DFT results

| Compound | Space group | Functional | Result | experimental value |
|---|---|---|---|---|
| Ca₂AlTaO₆ | P4/mmm | MACE-MPA-0 (machine-learned potential) | elastic stiffness c44 78.63 GPa; Hill-averaged Poisson ratio 0.272; longitudinal sound speed in the polycrystalline material 7.606 km/s; polycrystalline transverse sound velocity 4.258 km/s; Debye characteristic temperature from elastic data 617.9 K | - |
| ordered CdS₀.₅Se₀.₅ | P3m1 | PET-OMat-S (machine-learned potential) | elastic stiffness c44 14.25 GPa; Hill-averaged Poisson ratio 0.351; longitudinal sound speed in the polycrystalline material 3.748 km/s; polycrystalline transverse sound velocity 1.796 km/s; Debye characteristic temperature from elastic data 198.0 K | - |
| YCu2InO4 | P-3m1 | MACE-MPA-0 (machine-learned potential) | elastic stiffness c44 18.80 GPa; Hill-averaged Poisson ratio 0.363; longitudinal sound speed in the polycrystalline material 5.426 km/s; polycrystalline transverse sound velocity 2.517 km/s; Debye characteristic temperature from elastic data 340.3 K | - |
| Ca2AsH | P4/mmm | PET-OMAD-S (machine-learned potential) | elastic stiffness c44 21.87 GPa; Hill-averaged Poisson ratio 0.223; longitudinal sound speed in the polycrystalline material 5.440 km/s; polycrystalline transverse sound velocity 3.249 km/s; Debye characteristic temperature from elastic data 386.9 K | - |
| KLaSn₂S₆ | P4/mmm | PET-OMat-S (machine-learned potential) | elastic stiffness c44 17.08 GPa; Hill-averaged Poisson ratio 0.330; longitudinal sound speed in the polycrystalline material 4.482 km/s; polycrystalline transverse sound velocity 2.259 km/s; Debye characteristic temperature from elastic data 256.2 K | - |
| PdAgCuSb | P3m1 | PET-OMAD-S (machine-learned potential) | elastic stiffness c44 37.77 GPa; Hill-averaged Poisson ratio 0.439 | - |
| ordered AlSb₀.₅As₀.₅ | P4̄m2 | PET-OMAD-S (machine-learned potential) | elastic stiffness c44 42.24 GPa; Hill-averaged Poisson ratio 0.263; Vickers hardness predicted by an empirical model 4.900 GPa; longitudinal sound speed in the polycrystalline material 5.013 km/s; polycrystalline transverse sound velocity 2.842 km/s; Debye characteristic temperature from elastic data 318.0 K | - |
| ordered In₀.₂₅Ga₀.₇₅S | P3m1 | PET-MAD-S 1.6+D3(BJ) (machine-learned potential) | elastic stiffness c44 11.12 GPa; Hill-averaged Poisson ratio 0.259 | - |
| CoAgCu | P3m1 | EAM (force field) | elastic stiffness c44 33.83 GPa; Hill-averaged Poisson ratio 0.368; longitudinal sound speed in the polycrystalline material 4.459 km/s; polycrystalline transverse sound velocity 2.037 km/s; Debye characteristic temperature from elastic data 285.7 K | - |
| TiCoCu₂Al₈ | P422 | SevenNet-0 (machine-learned potential) | elastic stiffness c44 12.69 GPa; Hill-averaged Poisson ratio 0.440; longitudinal sound speed in the polycrystalline material 5.280 km/s; polycrystalline transverse sound velocity 1.727 km/s; Debye characteristic temperature from elastic data 236.9 K | - |
| Mg | Fm-3m | PBEsol | elastic stiffness c44 25.41 GPa; Hill-averaged Poisson ratio 0.315; longitudinal sound speed in the polycrystalline material 5.698 km/s; polycrystalline transverse sound velocity 2.960 km/s; Debye characteristic temperature from elastic data 349.0 K | Mg (A3, P63/mmc): Poisson's ratio = 0.291 (298 K); Mg (P63/mmc): longitudinal speed of sound = 5.77 km/s (polycrystal, 295 K), transverse speed of sound = 3050 m/s, or 3.05 km/s (mean value), Debye temperature = 326 K |
| PbSn₄S₅ | I4/mmm | PET-OMAD-S (machine-learned potential) | elastic stiffness c44 11.23 GPa; Hill-averaged Poisson ratio 0.315; longitudinal sound speed in the polycrystalline material 4.001 km/s; polycrystalline transverse sound velocity 2.079 km/s; Debye characteristic temperature from elastic data 240.0 K | - |